Task: estimate the GGA-PBEsol result for VFeC in #156 (+0.8% [0001] uniaxial strain).
Answer: a-axis lattice constant 2.850 angstrom, c-axis length 4.199 angstrom, ρ_calc 6.678 g cm⁻³, average nearest-neighbor distance 1.929 angstrom, minimum first-shell coordination distance d_min of C 1.896 angstrom and longest C–X distance (X = first-shell neighbor) 1.995 angstrom

Q: What does PET-OMat-S (machine-learned potential) give for Ta₂WMoP₄ in #156?
A: The ΔE_f is -0.72 eV atom⁻¹.

Q: What does GGA-PBEsol give for CoAgSi₂ in #31?
A: The volume per atom is 13.7 Å^3/atom.

Task: estimate the GGA-PBE result for WMo₃S₄Se₄ in #156 ((0001) biaxial strain, ε = +1.2%).
Answer: calculated bandgap 0.43 eV

Q: What does r2SCAN meta-GGA give for ZrP₂ (zirconium diphosphide) in #62 (remark: doubtful: it includes the strain energy of another functional's geometry)?
A: The ΔE_f is -1.07 eV atom⁻¹.

As measured, unstrained CoCl2 (rhombohedral, R-3m) has an ordered moment of 3.1 μB (for Co, neutron diffraction).
Q: What does rVV10 give for CdCl2-type cobalt chloride in #166 (-1.6% [112̄0] uniaxial strain)?
A: The largest atomic spin magnetic moment is 2.502 μ_B, the strain energy E_s is 0.937 meV per atom and the applied uniaxial stress (σ > 0 for tension) is -0.908 GPa.

Q: What does rSCAN give for ordered Hf₀.₅Zr₀.₅As₂ in #31?
A: The electronic density of states near the Fermi level (within about 0.4 eV) is 0.148 states/eV per atom.

Q: What does r2SCAN+rVV10 give for FeB-type LaCu (remark: doubtful)?
A: The electronic density of states near the Fermi level (within about 0.2 eV) is 0.594 states/eV per atom.

When Sb (R-3m) is measured, the highest zone-centre phonon is 150 cm⁻¹ (at room temperature, by Raman spectroscopy, on crystalline antimony of 99.999% purity).
Task: estimate the GGA-PBE result for A7 antimony (biaxially strained by +3.6% in the (0001) plane, cell otherwise fixed) (remark: without LO-TO splitting).
Answer: ω_max(Γ) 135 cm⁻¹

Task: estimate the r2SCAN+SOC result for Ga₄P₂AsSb in #160.
Answer: volume per atom 22.9 Å^3/atom

Q: What does GFN1-xTB (tight binding) give for AlB₃P₄ in #215 (+1% [111] uniaxial strain)?
A: The calculated lowest direct band-gap energy E_dir is 0.466 eV.

Task: estimate the RPBE result for HfWO₅ in #31 (under an applied pressure of 2.5 GPa).
Answer: calculated lowest direct band-gap energy E_dir 0.923 eV

In the lab, unstrained Ga2O3 (α (corundum type), R-3c) shows a = 4.979, c = 13.429 Å (297 K, X-ray diffraction) and a density of 6.4762 g/cm³ (297 K, X-ray density).
Task: estimate the GGA-PBEsol result for alpha-gallium oxide ((0001) biaxial strain, ε = +2%).
Answer: a-axis lattice constant 5.106 angstrom, c-axis length 13.26 angstrom, ρ_calc 6.238 g cm⁻³, average nearest-neighbor distance 1.953 angstrom, minimum first-shell coordination distance d_min of O 1.953 angstrom and longest O–X distance (X = first-shell neighbor) 2.098 angstrom

Task: estimate the GGA-PBE result for 2H-copper indium oxide ((0001) biaxial strain, ε = +1.2%).
Answer: a-axis lattice constant 3.400 angstrom, c-axis length 11.56 angstrom, ρ_calc 6.037 g cm⁻³, average nearest-neighbor distance 1.939 angstrom, minimum first-shell coordination distance d_min of Cu 1.844 angstrom and longest Cu–X distance (X = first-shell neighbor) 1.844 angstrom

Task: estimate the HSE06 hybrid DFT result for Cs2Zn3ZrF12 in R-3m (+1.2% biaxial strain in the (0001) plane).
Answer: calculated bandgap 6.02 eV

Task: estimate the GGA-PBEsol result for ScNbMo2Fe2 in Imm2 (-0.5% uniaxial strain along [010]).
Answer: a-axis lattice constant 5.041 angstrom, lattice parameter b 5.132 angstrom, c-axis length 6.888 angstrom, ρ_calc 8.228 g cm⁻³, average nearest-neighbor distance 2.612 angstrom and minimum first-shell coordination distance d_min of Nb 2.873 angstrom

Measurements on unstrained CoAl2O4 (spinel, Fd-3m) find an ordered moment of 2.4 μB (powder, for Co, 1.6 K, zero-field 59Co NMR with measured hyperfine coupling).
Task: estimate the DFT-LDA result for cobalt blue (CoAl₂O₄) (with the lattice vectors of CoNi₂O₄).
Answer: largest atomic spin magnetic moment 2.498 μ_B

Q: What does PET-OMAD-S (machine-learned potential) give for Au₃Cd in #221 (under an applied pressure of 12 GPa) (remark: without LO-TO splitting)?
A: The ω_max(Γ) is 179 cm⁻¹.

Q: What does GGA-PBE give for ordered Hf₀.₂₅Ti₀.₇₅O₂ in #3 ((001) biaxial strain, ε = +0.75%)?
A: The strain energy E_s is 1.046 meV per atom and the mean in-plane stress (negative in compression) is 2.296 GPa.

Q: What does GGA-PBE give for LiAuO in #70 (-1.5% [100] uniaxial strain)?
A: The strain energy E_s is 0.735 meV per atom and the applied uniaxial stress (σ > 0 for tension) is -1.179 GPa.

Q: What does PET-OMat-S+D3(BJ) (machine-learned potential) give for TaNb₂VO₁₀ in #6 ((001) biaxial strain, ε = -1.5%)?
A: The volume per atom is 13.6 Å^3/atom.

Q: What does GGA-PBE give for TiRh₂CuAl₈ in #65 (uniaxially strained by +3% along [001], zero transverse strain)?
A: The calculated bandgap is 0.00 eV.

Q: What does WC+SOC give for bct Sn in I4/mmm?
A: The electronic density of states near the Fermi level (within about 0.2 eV) is 0.538 states/eV per atom and the avg. Fermi velocity v_F is 15.07 10⁵ m/s.

Experimentally, KNbO3 (Amm2) has an electronic permittivity of 4.5 (single crystal, at 1060 nm, square of refractive index at 1.06 um).
Q: What does GGA-PBEsol give for rhombohedral potassium niobate in #160?
A: The direction-averaged optical dielectric constant is 5.576.